compound & symmetry & case & method & remark & result & experiment \\
\hline
trigonal AlGaN$_{2}$ & #156 & - & DFT-r2SCAN & - & computed maximum gap around the Fermi energy 3.050 eV; computed E$_{LUMO}$ − E$_{HOMO}$ 3.050 eV & - \\
trigonal Ti$_{2}$Si$_{3}$C$_{5}$ & #156 & Sc$_\text{Ti}$ defect (site 1 of 2), site fraction 1/6 & DFT-r2SCAN & - & computed maximum gap around the Fermi energy 0.967 eV; computed E$_{LUMO}$ − E$_{HOMO}$ 0.000 eV & - \\
cubic lithium sulfide & - & Zn$_\text{Li}$ defect, site fraction 1/32 & DFT-PBEsol & doubtful: the moment doesn't fit the electron count, so bands are partly filled on this k-mesh & computed maximum gap around the Fermi energy 3.101 eV; computed E$_{LUMO}$ − E$_{HOMO}$ 0.000 eV & - \\
tetragonal SnSiS$_{4}$ & #115 & Br$_\text{S}$ defect (next to 2 Si), site fraction 1/16 & DFT (LDA) & doubtful & computed maximum gap around the Fermi energy 0.577 eV & - \\
orthorhombic ZnMg$_{3}$F$_{8}$ & #47 & Ag$_\text{Mg}$ defect (site 3 of 3), site fraction 1/9 & DFT-PBE & - & computed maximum gap around the Fermi energy 3.579 eV; computed E$_{LUMO}$ − E$_{HOMO}$ 0.056 eV & - \\
ScAl5N6 & R32 & C substituting for N (site 2 of 3), 8.33% C & DFT (LDA) & doubtful: the moment doesn't fit the electron count, so bands are partly filled on this k-mesh & computed maximum gap around the Fermi energy 2.495 eV; computed E$_{LUMO}$ − E$_{HOMO}$ 0.000 eV & - \\
trigonal C$_{5}$Si & #156 & +0.75% in-plane biaxial strain, (0001)-oriented (pseudocubic {111}) & HSE06@PBE & - & computed maximum gap around the Fermi energy 2.260 eV; computed E$_{LUMO}$ − E$_{HOMO}$ 2.260 eV & - \\
monoclinic SnAu$_{2}$S$_{3}$ & #9 & V$_\text{Au}$[0] defect (site 2 of 2), calculated in a cell of 36 atoms & DFT-r2SCAN & - & computed maximum gap around the Fermi energy 1.385 eV; computed E$_{LUMO}$ − E$_{HOMO}$ 0.159 eV & - \\
rock-salt CsCl & Fm-3m & S substituting for Cl, 1 in 16 & DFT-HSE06 & - & computed maximum gap around the Fermi energy 3.045 eV; computed E$_{LUMO}$ − E$_{HOMO}$ 1.876 eV; total spin moment m$_{s}$ of the cell 1 μB; maximum spin magnetic moment on a single atom 0.508 μB & undoped CsCl (Pm-3m): band gap = 8.2 eV \\
rhombohedral Ge$_{3}$Si$_{5}$ & #160 & O$_\text{i}$[0] defect, calculated in a cell of 32 atoms & DFT-PBE & - & computed maximum gap around the Fermi energy 0.559 eV; computed E$_{LUMO}$ − E$_{HOMO}$ 0.559 eV & - \\
tetragonal K$_{2}$SbNbO$_{6}$ & #123 & - & PW91 & - & computed maximum gap around the Fermi energy 0.304 eV; computed E$_{LUMO}$ − E$_{HOMO}$ 0.304 eV & - \\
rhombohedral InGaZnO$_{4}$ (IGZO) & #160 & - & DFT-PBEsol & - & computed maximum gap around the Fermi energy 1.148 eV; computed E$_{LUMO}$ − E$_{HOMO}$ 1.148 eV & InGaZnO4 (phase not stated): band gap = 3.4 eV \\
Cd2MoWO8 & P2 & - & HSE06@PBE & - & computed maximum gap around the Fermi energy 4.263 eV; computed E$_{LUMO}$ − E$_{HOMO}$ 4.263 eV & - \\
W2Mo2S7Te & P1 & - & optB88-vdW & - & computed maximum gap around the Fermi energy 0.814 eV; computed E$_{LUMO}$ − E$_{HOMO}$ 0.814 eV & - \\
trigonal Zn$_{4}$CdMgO$_{6}$ & #156 & - & r2SCAN0 & - & computed maximum gap around the Fermi energy 2.956 eV; computed E$_{LUMO}$ − E$_{HOMO}$ 2.956 eV & - \\
Th2SiGeO8 & I-4m2 & neutral O interstitial, 48-atom cell & r2SCAN+D3(BJ) & - & computed maximum gap around the Fermi energy 5.009 eV; computed E$_{LUMO}$ − E$_{HOMO}$ 5.009 eV & - \\
half-Heusler NiScSb & - & V$_\text{Sc}$[0] defect, calculated in a cell of 24 atoms & DFT-PBEsol & - & computed maximum gap around the Fermi energy 0.341 eV; computed E$_{LUMO}$ − E$_{HOMO}$ 0.000 eV & undoped NiScSb (F-43m): band gap = 0.38 eV (Arrhenius fit of resistivity) \\
tetragonal Bi$_{2}$O$_{2}$Se (bismuth oxyselenide) & #139 & - & HSE06@PBE & - & computed maximum gap around the Fermi energy 1.208 eV; computed E$_{LUMO}$ − E$_{HOMO}$ 1.208 eV & - \\
MgZn2Se3 & P3m1 & Cd substituting for Zn (site 2 of 2), 1 in 8 & HSE06@PBE & - & computed maximum gap around the Fermi energy 2.402 eV; computed E$_{LUMO}$ − E$_{HOMO}$ 2.402 eV & - \\
SnSe$_{2}$ (tin diselenide) & - & sheet & DFT-PBE & - & computed maximum gap around the Fermi energy 0.781 eV; computed E$_{LUMO}$ − E$_{HOMO}$ 0.781 eV & - \\
tetragonal Al$_{5}$P$_{3}$Sb$_{2}$ & #119 & Zn$_\text{Al}$ defect (site 2 of 3), Zn doping level: 4% & HSEsol & - & computed maximum gap around the Fermi energy 1.201 eV; computed E$_{LUMO}$ − E$_{HOMO}$ 0.000 eV; total spin moment m$_{s}$ of the cell 1 μB; maximum spin magnetic moment on a single atom 0.041 μB & - \\
monoclinic Ge$_{4}$SSe$_{2}$Te & #6 & S$_\text{Se}$[0] defect (site 1 of 2), calculated in a cell of 32 atoms & rVV10 & - & computed maximum gap around the Fermi energy 0.715 eV; computed E$_{LUMO}$ − E$_{HOMO}$ 0.715 eV & - \\
tetragonal Ge$_{2}$CO$_{2}$ & #119 & V$_\text{O}$[0] defect, calculated in a cell of 25 atoms & DFT (LDA) & - & computed maximum gap around the Fermi energy 1.074 eV; computed E$_{LUMO}$ − E$_{HOMO}$ 1.074 eV & - \\
4H-silicon carbide & - & V$_\text{C}$[0] defect (site 2 of 2), calculated in a cell of 32 atoms & SCAN & - & computed maximum gap around the Fermi energy 0.794 eV; computed E$_{LUMO}$ − E$_{HOMO}$ 0.000 eV & undoped SiC (4H, P63mc): band gap = 3.25 eV (300 K) \\